Computed values

Within mBEEF, orthorhombic Ba-Ca-Ag-Sn compound BaCaAg2Sn2 (space group Imm2, No. 44) is found to have a volume per atom of 27.6 Å³/atom.
trigonal MgZnS2 (magnesium zinc sulfide) (space group P3m1, No. 156) (+3% uniaxial strain parallel to [1-100]) was studied in MS1, where its volume per atom equals 21.6 Å³/atom.
Within DFT (r2SCAN), LaGa2Al2 (space group Fmmm) is found to have a volume per atom of 20.3 Å³/atom.
Within hybrid DFT (HSE06), Zr2AuAl3 (space group R-3m) is found to have a volume per atom of 17.6 Å³/atom.
Mg2GeO4 (space group Imma) was studied in r2SCAN+SOC, where its volume per atom equals 10.2 Å³/atom. In experiments on Mg2GeO4 (Fd-3m), the volume is 10.01 Å³/atom (diffraction).
Within DFT (r2SCAN), cubic Fr2AgBiCl6 (francium silver bismuth chloride) (space group Fm-3m, No. 225) is found to have a volume per atom of 32.0 Å³/atom.
Within PET-OMat-S+D3(BJ) (machine-learned potential), CdI2-type HfSe2 (at a pressure of 3 GPa) is found to have a volume per atom of 22.7 Å³/atom.
Within DFT (r2SCAN), tetragonal Ti-Mo-Cu compound TiMoCu6 (space group P4/mmm, No. 123) is found to have a volume per atom of 12.9 Å³/atom.
Within DFT-LDA, trigonal CGe4Si (space group P3m1, No. 156) is found to have a volume per atom of 17.9 Å³/atom.
Within PET-OMat-S+D3(BJ) (machine-learned potential), rhombohedral AsCdISr (space group R-3m, No. 166) (+2% equibiaxial strain in (0001)) is found to have a volume per atom of 32.7 Å³/atom.
rhombohedral MgAl2B6 (magnesium aluminum boride) (space group R-3m, No. 166) was studied in PET-OMAD-S (machine-learned potential), where its volume per atom equals 8.7 Å³/atom.
Within DFT (PBEsol), orthorhombic C3Si2Zr (space group Imm2, No. 44) is found to have a volume per atom of 12.1 Å³/atom.
Within HSE06+D3(BJ), trigonal ZrSnPtS6 (zirconium tin platinum sulfide) (space group P3m1, No. 156) is found to have a volume per atom of 20.1 Å³/atom.
Within DFT (r2SCAN), tetragonal Y-Ru-Ni compound Y3Ru2Ni (space group P4/mmm, No. 123) is found to have a volume per atom of 19.4 Å³/atom.
Within DFT-LDA, rhombohedral Pb3SnSe4 (lead tin selenide) (space group R-3m, No. 166) (-1% equibiaxial strain in (0001)) is found to have a volume per atom of 26.4 Å³/atom.
Within DFT (r2SCAN), orthorhombic AgGaHg2S2Se2 (space group Fmm2, No. 42) is found to have a volume per atom of 25.4 Å³/atom.
Within DFT (r2SCAN), monoclinic O8SeTe3 (space group C2, No. 5) (at a pressure of 4 GPa) is found to have a volume per atom of 13.6 Å³/atom. In experiments on O8SeTe3 (P-1) at ambient pressure, the volume is 14.64 Å³/atom (diffraction).
Within r2SCAN+D3(BJ), orthorhombic KNaAu2Se2 (potassium sodium gold selenide) (space group Amm2, No. 38) is found to have a volume per atom of 26.4 Å³/atom.
tetragonal LaVO4 (space group I41/amd) was studied in BEEF-vdW, where its volume per atom equals 15.7 Å³/atom. In the lab, LaVO4 (P21/c) shows a volume of 13.91 Å³/atom (diffraction).
Within MACE-MPA-0 (machine-learned potential), monoclinic PdRb2SSe (space group C2/m, No. 12) is found to have a volume per atom of 29.0 Å³/atom.
Sc2HfRu2 (space group P-3m1) was studied in hybrid DFT (HSE06), where its volume per atom equals 19.4 Å³/atom.
Within SevenNet-l3i5 (machine-learned potential), tetragonal AgCu2O4Sb (space group I-42m, No. 121) (remark: doubtful: it relaxed to a cell whose proportions differ from the given one's by over 8%) is found to have a volume per atom of 13.9 Å³/atom.
rhombohedral InGa3AlP5 (indium gallium aluminum phosphide) (space group R3m, No. 160) was studied in DFT (r2SCAN), where its volume per atom equals 21.4 Å³/atom.
Within SevenNet-0 (machine-learned potential), hexagonal LaSc3N4 (lanthanum scandium nitride) (space group P-6m2, No. 187) is found to have a volume per atom of 15.7 Å³/atom.
tetragonal Ta-Ni-Co compound Ta4NiCo (space group I422, No. 97) (+1% uniaxial strain parallel to [001]) was studied in DFT (PBEsol), where its volume per atom equals 15.2 Å³/atom.
hexagonal Sr-Cu-Al compound SrCu2Al3 (space group P6/mmm, No. 191) was studied in PET-OMAD-S (machine-learned potential), where its volume per atom equals 17.6 Å³/atom.
CaO (calcium oxide) was studied in vdW-DF-cx, where its volume per atom equals 13.7 Å³/atom. Measurements on it find a volume of 13.94 Å³/atom (298 K, diffraction).
SrZnO2 (space group R-3m) was studied in rigid-ion Morse (force field) (remark: doubtful: it relaxed to a cell whose proportions differ from the given one's by over 8%), where its volume per atom equals 19.7 Å³/atom. In experiments on SrZnO2 (Pnma), the volume is 13.90 Å³/atom (diffraction).
Within PET-MAD-S 1.6+D3(BJ) (machine-learned potential), BaSrGe (space group F-43m) is found to have a volume per atom of 39.2 Å³/atom.
Sc2RhNi (space group P4/mmm) was studied in DFT-LDA, where its volume per atom equals 15.2 Å³/atom.
cubic K2LaRuO6 (potassium lanthanum ruthenium oxide) (space group Fm-3m, No. 225) was studied in DFT (PBEsol), where its volume per atom equals 15.1 Å³/atom.
monoclinic Hg3Mg2Se3Te3Zn (space group Cm, No. 8) was studied in hybrid DFT (HSE06), where its volume per atom equals 30.3 Å³/atom.